When L10 CoPt is calculated with PBEsol, the net moment is 1.1 μB/atom. Experiment gives it a net moment of 1.2 μB/atom.